Rb₂NaGdCl₆ (space group I4/m) / r2SCAN+rVV10 / formation energy: -2.47 eV/atom
K₂WTcO₆ (space group P4/mmm) / r2SCAN / formation energy: -2.16 eV/atom
Li₂MnTeO₆ (space group Pnn2) / PBE / computed bandgap energy: 1.73 eV
Hf₃Rh₄Ge₄ (space group Immm) / r2SCAN / total magnetic moment per atom: 0.00 μB per atom
NaMgP (space group Pnma) / r2SCAN / total magnetic moment per atom: 0.00 μB per atom
CsSnCl₃ (space group R3m) / HSE06 / computed bandgap energy: 1.70 eV [experiment: CsSnCl3 (Pm-3m): optical gap = 2.83 eV (at room temperature, by diffuse reflectance, on a powder)]
La₃Tb₂Mg₃ (space group Pn3̄m) / PBE / G-modulus: 11 GPa / Young's modulus: 31 GPa
SiB₂P₂ (space group I4̄) / r2SCAN / computed minimum vertical gap between the valence and conduction bands: 1.75 eV